[DFT (r2SCAN)] LiGaTeS (I212121): bulk modulus K = 37 GPa
[DFT (r2SCAN)] MnSb2 (I4/mcm): ρ_calc = 7.38 g/cm3, energy relative to competing phases = 158 meV atom⁻¹, cohesive energy = 2.76 eV per atom, density of states at the Fermi level = 0.42 per eV per atom
[r²SCAN0] cubic ordered Sr₀.₂₅Ca₀.₇₅O (Pm3̄m, cubic): calculated band-gap energy = 6.1 eV
[r²SCAN+rVV10] Cs2Se3 (Cmc21): shear modulus μ = 8 GPa, Young modulus = 19 GPa
[hybrid DFT (HSE06)] tetragonal Ag1 As1 In2 S2 (I4̄m2, tetragonal): calculated band-gap energy = 0.8 eV
[DFT (r2SCAN)] tetragonal Ge10 Ir4 Y5 (P4/mbm, tetragonal): shear modulus μ = 60 GPa, Young modulus = 155 GPa
[DFT (r2SCAN)] CaFeF5 (P21/c): ρ_calc = 3.20 g/cm3, energy relative to competing phases = 16 meV atom⁻¹, cohesive energy = 4.89 eV per atom; vs experimental value: density = 3.22 g/cm³
[r²SCANh] tetragonal Cu1 In1 Mg2 Se4 (I4̄2m, tetragonal) (remark: without LO-TO splitting): highest optical phonon frequency at Γ = 297 cm^-1
[r²SCAN+rVV10] cubic ordered Mg₀.₁₂₅Hg₀.₈₇₅Te (F4̄3m, cubic): bulk modulus K = 42 GPa
[linear response in r²SCAN] hexagonal In1 N2 Y3 (P6₃/mmc, hexagonal): dimensionless e-ph coupling constant = 0.57
[DFT (r2SCAN)] tetragonal Cu1 In1 Pt2 (P4/mmm, tetragonal): λ⟨ω²⟩ (r2SCAN) = 28 meV², logarithmic moment ω_log of the Eliashberg spectral function at the r2SCAN level = 11.0 meV
[DFT (r2SCAN)] IrO2 (P42/mnm): volume = 11 Å3/atom; vs experimental value: volume = 10.68 Å³/atom (diffraction)